Computed values

With MS2, we obtain for potassium magnesium carbonate in R-3m an orientation-averaged shear modulus G of 28.3 GPa, a polycrystalline Young's modulus E of 73.4 GPa, an isotropic Poisson's ratio of 0.298, a single-crystal elastic constant C11 of 174 GPa, a single-crystal elastic constant C12 of 53.6 GPa and a single-crystal elastic constant C13 of 28.7 GPa.
Experiment gives CsI (Pm-3m) a shear modulus of 7.3 GPa (CsCl type), a Young's modulus of 18 GPa (cubic, polycrystal, 293 K), a Poisson's ratio of 0.26 (CsCl type), a C11 of 24.5 GPa (single crystal, 293 K, ultrasonic) and a C12 of 6.6 GPa (cubic, single crystal, 298 K). Calculations on CsCl-type cesium iodide in Pm-3m with vdW-DF-cx yield an orientation-averaged shear modulus G of 8.83 GPa, a polycrystalline Young's modulus E of 21.5 GPa, an isotropic Poisson's ratio of 0.219, a single-crystal elastic constant C11 of 25.1 GPa, a single-crystal elastic constant C12 of 6.6 GPa and a single-crystal elastic constant C13 of 6.6 GPa.
In the lab, TmZn (Pm-3m) shows a shear modulus of 38.1 GPa (single crystal, 300 K, Hill average of measured single-crystal elastic constants), a Young's modulus of 97 GPa (single crystal, 300 K, Hill average of measured single-crystal elastic constants), a Poisson's ratio of 0.27 (single crystal, 300 K, Hill average of measured single-crystal elastic constants), a C11 of 103 GPa (300 K) and a C12 of 55.23 GPa (300 K). With optB88-vdW, we obtain for B2 TmZn an orientation-averaged shear modulus G of 33.3 GPa, a polycrystalline Young's modulus E of 85.8 GPa, an isotropic Poisson's ratio of 0.290, a single-crystal elastic constant C11 of 96.2 GPa, a single-crystal elastic constant C12 of 54.2 GPa and a single-crystal elastic constant C13 of 54.2 GPa.
Calculations on titanite (calcium titanium silicate) in C2/c with BLYP yield an orientation-averaged shear modulus G of 71.2 GPa, a polycrystalline Young's modulus E of 177 GPa, an isotropic Poisson's ratio of 0.246, a single-crystal elastic constant C11 of 158 GPa, a single-crystal elastic constant C12 of 71.7 GPa and a single-crystal elastic constant C13 of 57.1 GPa.
Calculations on Be3Mn4Si3O12S in P-43n with rev-vdW-DF2 yield an orientation-averaged shear modulus G of 42.5 GPa, a polycrystalline Young's modulus E of 113 GPa, an isotropic Poisson's ratio of 0.336, a single-crystal elastic constant C11 of 158 GPa, a single-crystal elastic constant C12 of 93.6 GPa and a single-crystal elastic constant C13 of 93.6 GPa.
Measurements on Be2B (Fm-3m) find a shear modulus of 123 GPa (ceramic, ultrasonic velocity). Calculations on antifluorite Be2B in Fm-3m with SCAN yield an orientation-averaged shear modulus G of 117 GPa, a polycrystalline Young's modulus E of 278 GPa, an isotropic Poisson's ratio of 0.191, a single-crystal elastic constant C11 of 268 GPa, a single-crystal elastic constant C12 of 91.6 GPa and a single-crystal elastic constant C13 of 91.6 GPa.
In experiments on ScB2 (P6/mmm), the Young's modulus is 480 GPa (experiment quoted from Levchenko et al.). Calculations on AlB2-type scandium diboride with B3LYP yield an orientation-averaged shear modulus G of 197 GPa, a polycrystalline Young's modulus E of 441 GPa, an isotropic Poisson's ratio of 0.120, a single-crystal elastic constant C11 of 503 GPa, a single-crystal elastic constant C12 of 55.2 GPa and a single-crystal elastic constant C13 of 58.6 GPa.
In experiments on CdGeAs2 (I-42d), the shear modulus is 29.5 GPa, the Young's modulus is 74 GPa, the Poisson's ratio is 0.315, the C11 is 94.5 GPa (chalcopyrite, single crystal, 290 K, ultrasonic wave velocity), the C12 is 60.5 GPa (single crystal) and the C13 is 59.7 GPa (chalcopyrite, single crystal, 290 K, ultrasonic wave velocity). Calculations on chalcopyrite cadmium germanium arsenide with optB88-vdW yield an orientation-averaged shear modulus G of 26.4 GPa, a polycrystalline Young's modulus E of 68.1 GPa, an isotropic Poisson's ratio of 0.290, a single-crystal elastic constant C11 of 79.8 GPa, a single-crystal elastic constant C12 of 41.5 GPa and a single-crystal elastic constant C13 of 43.1 GPa.
When BeAl2O4 (Pnma) is measured, the shear modulus is 160 GPa (single crystal, aggregate average of measured single-crystal elastic constants), the Young's modulus is 446 GPa and the Poisson's ratio is 0.3. With r2SCAN0, we obtain for beryllium aluminate in Pnma an orientation-averaged shear modulus G of 173 GPa, a polycrystalline Young's modulus E of 423 GPa, an isotropic Poisson's ratio of 0.219, a single-crystal elastic constant C11 of 473 GPa, a single-crystal elastic constant C12 of 134 GPa and a single-crystal elastic constant C13 of 118 GPa.
Calculations on ilmenite-type magnesium titanate with rev-vdW-DF2 yield an orientation-averaged shear modulus G of 88.7 GPa, a polycrystalline Young's modulus E of 226 GPa, an isotropic Poisson's ratio of 0.275, a single-crystal elastic constant C11 of 323 GPa, a single-crystal elastic constant C12 of 136 GPa and a single-crystal elastic constant C13 of 86.9 GPa.
Calculations on Ni3V2O8 in Cmce with rev-vdW-DF2 yield an orientation-averaged shear modulus G of 64.5 GPa, a polycrystalline Young's modulus E of 168 GPa, an isotropic Poisson's ratio of 0.298, a single-crystal elastic constant C11 of 218 GPa, a single-crystal elastic constant C12 of 95.6 GPa and a single-crystal elastic constant C13 of 93.0 GPa.
In experiments on NaMgF3 (Pnma), the shear modulus is 46.7 GPa (single crystal, Brillouin spectroscopy). Calculations on perovskite sodium magnesium fluoride in Pnma with r2SCAN0 yield an orientation-averaged shear modulus G of 49.0 GPa, a polycrystalline Young's modulus E of 122 GPa, an isotropic Poisson's ratio of 0.248, a single-crystal elastic constant C11 of 156 GPa, a single-crystal elastic constant C12 of 45.3 GPa and a single-crystal elastic constant C13 of 57.5 GPa.
Experiment gives ZnS (F-43m) a shear modulus of 31.5 GPa (295 K, Voigt-Reuss-Hill average of measured elastic constants), a Young's modulus of 74 GPa (polycrystal, CVD, treated at high temperature and pressure), a Poisson's ratio of 0.29 (sphalerite, CVD material), a C11 of 98.1 GPa (zinc blende) and a C12 of 64.6 GPa (sphalerite, single crystal, 298 K). Calculations on zincblende zinc sulfide in F-43m with BEEF-vdW yield an orientation-averaged shear modulus G of 32.8 GPa, a polycrystalline Young's modulus E of 84.5 GPa, an isotropic Poisson's ratio of 0.288, a single-crystal elastic constant C11 of 93.1 GPa, a single-crystal elastic constant C12 of 53.0 GPa and a single-crystal elastic constant C13 of 53.0 GPa.
Calculations on braunite Mn7SiO12 with r2SCAN meta-GGA yield an orientation-averaged shear modulus G of 70.1 GPa, a polycrystalline Young's modulus E of 187 GPa, an isotropic Poisson's ratio of 0.334, a single-crystal elastic constant C11 of 279 GPa, a single-crystal elastic constant C12 of 134 GPa and a single-crystal elastic constant C13 of 140 GPa.
Experiment gives CaB6 (Pm-3m) a Young's modulus of 451.11 GPa (293 K). Calculations on calcium hexaboride in Pm-3m with HSEsol yield an orientation-averaged shear modulus G of 91.2 GPa, a polycrystalline Young's modulus E of 230 GPa, an isotropic Poisson's ratio of 0.258, a single-crystal elastic constant C11 of 466 GPa, a single-crystal elastic constant C12 of 4.6 GPa and a single-crystal elastic constant C13 of 4.6 GPa.
With BLYP, we obtain for marcasite-type FeSe2 in Pnnm an orientation-averaged shear modulus G of 78.0 GPa, a polycrystalline Young's modulus E of 184 GPa, an isotropic Poisson's ratio of 0.182, a single-crystal elastic constant C11 of 187 GPa, a single-crystal elastic constant C12 of 32.1 GPa and a single-crystal elastic constant C13 of 62.5 GPa.